r2SCAN+SOC predicts that the (001) surface of LaAu4 (I4/mmm) (4.8 Å film) (remark: doubtful) has a density of states within about 0.2 eV of the Fermi level of 0.444 states/eV per atom. PBEsol+U gives Ag2MnF6 (C2/m) a largest spin moment on one atom of 3.128 μB. DFT-HSE06 predicts that neutral scandium on the gold site (ScAu) in ScPdAuAg (I-4m2, No. 119) (vs. pure elements, 32 atoms/cell) (remark: doubtful: it includes the strain energy of another functional's geometry) has a formation energy of 0.8 eV. DFT-r2SCAN gives a hafnium substitutional on titanium (HfTi) (14-fold site) in Ti5Si4 (P4_12_12, No. 92) (1/20 substitution) a lattice constant a of 6.711 Å, a lattice constant c of 12.20 Å, a mean distance from the doped site to its 14 nearest neighbours of 2.872 Å and a change in volume per atom of 1.103 %. DFT-PBEsol gives a neutral Cu-on-S antisite in Cs2Cu2SSe (Amm2) (36-atom cell) a net spin moment of the cell of 1 μB and a largest spin moment on one atom of 0.105 μB. DFT-PBEsol predicts that the (100) surface of TiMn2Ga5 (I4/mmm) (9.5 Å film) has a work function of 4.5 eV. vdW-DF2 gives ScAuSnS2Se (Cmcm) a calculated band gap of 0.5 eV. DFT-HSE06 predicts that Sn substituting for P (site 1 of 2) in α-P3N5 (C2/c) (1 in 12) has a calculated widest gap near the Fermi level of 4.143 eV, a calculated gap between filled and empty levels of 0.461 eV, a net spin moment of the cell of 1 μB and a largest spin moment on one atom of 0.260 μB. Experiment gives P3N5 (amorphous) an optical gap of 5.1 eV (film, approximate value). DFT-r2SCAN gives a (100) slab of Rb2RuCl5Br (I4mm, No. 107) (14.1 Å thick film) a magnetic moment of 0.2 μB per atom. DFT-PBEsol gives the (010) surface of Ca5S4Se (C2/m) (6.0 Å film) a surface energy of 1.0 J/m². MS1 gives TaNb4Ge3 (C2/c, No. 15) a density of states within about 0.4 eV of the Fermi level of 0.529 states/eV per atom. DFT-PBEsol predicts that a (100) film of HfPd2Cu (about 8 Å thick ({110} on the underlying tetragonal axes), with Au for the outermost Cu) has a mean distance to the nearest neighbour of 2.710 Å, a height between the outermost atoms of 6.237 Å and a distance from a replaced site to the nearest atom of the rest of the film of 2.827 Å. DFT-PBEsol gives YMnNi4 (F-43m) a density of states within about 0.4 eV of the Fermi level of 0.844 states/eV per atom, a spin polarisation near the Fermi level of -33.69 % and a largest spin moment on one atom of 3.840 μB. WC gives a mercury substitutional on gallium (HgGa) (site 2 of 2) in MgZrGa6 (P4/mmm, No. 123) (1/24 substitution) (remark: doubtful: it includes the strain energy of another functional's geometry) a substitution energy of -0.2 eV. BEEF-vdW gives Ag7In6 (R-3m) (remark: doubtful) a density of states within about 0.4 eV of the Fermi level of 0.356 states/eV per atom. HISS predicts that a nanosheet of AsP (P3m1, No. 156) (2 monolayers) has a calculated smallest direct gap of 2.546 eV. In the lab, bulk P0.5As0.5 (alloy, Cmce) shows a band gap of 0.26 eV (absorption edge from polarised infrared reflection). DFT-HSE06 gives Ta4ReMo2Ir (Pmmm) a formation energy of -0.5 eV per atom. DFT-HSE06 predicts that neutral manganese on the silicon site (MnSi) in Zr3MnAl3Si2 (P-62m, No. 189) (vs. pure elements, 27 atoms/cell) (remark: doubtful: it includes the strain energy of another functional's geometry) has a formation energy of 4.1 eV. r2SCAN+D3(BJ)-ATM gives a neutral C interstitial in Zr2Ru3In (P4/mmm) (24-atom cell) a density of states within about 0.4 eV of the Fermi level of 0.344 states/eV per atom. DFT-HSE06 gives a manganese substitutional on iron (Mn_Fe) in V3Fe (Pm-3n, No. 223) (1/8 substitution) a density of states within about 0.4 eV of the Fermi level of 0.569 states/eV per atom. DFT-PBEsol predicts that a (010) slab of ordered In0.25Al0.75P0.5As0.5 (Cm, No. 8) (4.0 Å thick film) has a surface energy of 0.7 J/m². DFT-r2SCAN gives NpAsS (P4/nmm) a magnetic moment of 1.3 μB per atom. evGW0@r2SCAN gives Cs2HfBr2Cl3I (Fmm2, No. 42) a calculated band gap of 5.6 eV. MS1 predicts that a (11-20) slab of SrAuP (P-6m2, No. 187) (6.4 Å thick film) (remark: doubtful: it includes the strain energy of another functional's geometry) has a surface energy of 0.8 J/m². rev-vdW-DF2 predicts that the (100) surface of W2RuNi (I4/mmm) (7.6 Å film) has a calculated band gap of 0.0 eV. DFT-PBEsol predicts that a neutral vacancy on the barium sublattice (VBa) in BaRhAl6 (P4/mmm, No. 123) (periodic cell with 32 atoms) has a density of states within about 0.4 eV of the Fermi level of 0.425 states/eV per atom. AM05 predicts that the (100) surface of In3Al2P4As (Imm2) (8.1 Å film) has an ionization energy of 5.1 eV. DFT (LDA) gives a (0001) slab of Au3Sn3Bi (R-3, No. 148) (12.1 Å thick film) (remark: doubtful: it includes the strain energy of another functional's geometry) a surface energy of 0.6 J/m². DFT-PBEsol gives Zr6C5 (C2/m, No. 12) a density of states within about 0.4 eV of the Fermi level of 0.287 states/eV per atom. vdW-DF-C09 gives a (110) slab of WPtNi (I4mm, No. 107) (3.8 Å thick film) a work function of 4.6 eV. DFT-r2SCAN predicts that a sheet of Hf2TiSnS8 (C2/m) (2 layers) has a hole mass (harmonic mean over directions) of 0.353 m_e. LAK predicts that neutral interstitial helium (He_i) in Cs2LiMnH6 (P-3, No. 147) (periodic cell with 30 atoms) has a net spin moment of the cell of 6 μB and a largest spin moment on one atom of 2.102 μB.